DFT results

Crystal, Space group, Case, Functional, Remark, Electron affinity χ [eV], lab value
Ba3 O1 Si1, Pnma, "(001) face, 3.7 Å slab", HISS, -, 1.85, -
H1 Lu1 O1 Se1, P21/m, "(010) face, 3.9 Å slab", TASK, -, 0.85, -
Co1 In2, I4/mcm, "(101) face, 4.2 Å slab", DFT-LDA, -, 4.22, -
Cd2 Hg1 Mg1 Te4, R3m, "(11-20) face, 6.9 Å slab", HSE, -, 3.55, -
Hf1 S1 Se3 Zr1, -, "neutral vacancy on the Zr sublattice (VZr) in a sheet, 48-atom host supercell", GGA-PBEsol, doubtful, 5.02, -
Al4 As3 In1 P2, Imm2, "(100) face, 6.0 Å slab", optB86b-vdW, -, 5.08, -
H1 La1 O1, R-3m, "(11-20) face, 10.0 Å slab", optB86b-vdW, -, 1.73, -
CdHg3ZnSe5, Imm2, "(100) surface, 8.5 Å film", r²SCAN, -, 4.56, -
SrBiSe2F, -, sheet, DFT-LDA, -, 4.80, -
Mg2 S1 Se4 Zn3, Imm2, "(100) face, 8.0 Å slab", HSE, -, 3.30, -
CdS (cadmium sulfide), R3m, "(11-20) face, 6.2 Å slab", HSE, -, 3.69, "CdS (P63mc): electron affinity = 4.8 eV (single crystal, photoemission)"
SnGe4SSe4, R3m, "(11-20) surface, 3.9 Å film", HLE16, -, 4.39, -